When TiCo (space group Pm-3m) is calculated with PET-OMat-S (machine-learned potential) (remark: not the ground state), the G_Hill is 62.05 GPa, the aggregate Young's modulus Y (VRH) is 163.1 GPa, the elastic stiffness constant C11 is 221.3 GPa, the elastic stiffness constant C12 is 108.4 GPa, the elastic stiffness constant C44 is 66.10 GPa and the ν_VRH is 0.314. As measured, it has a shear modulus of 54 GPa, a Young's modulus of 143 GPa, a C11 of 203 GPa (rectangular parallelepiped resonance), a C12 of 129 GPa (rectangular parallelepiped resonance) and a C44 of 68 GPa (rectangular parallelepiped resonance).

When indium(I) bromide (space group Cmcm) is calculated with r2SCAN, the lowest optical phonon frequency at Γ (imaginary shown as negative) is 19.15 1/cm.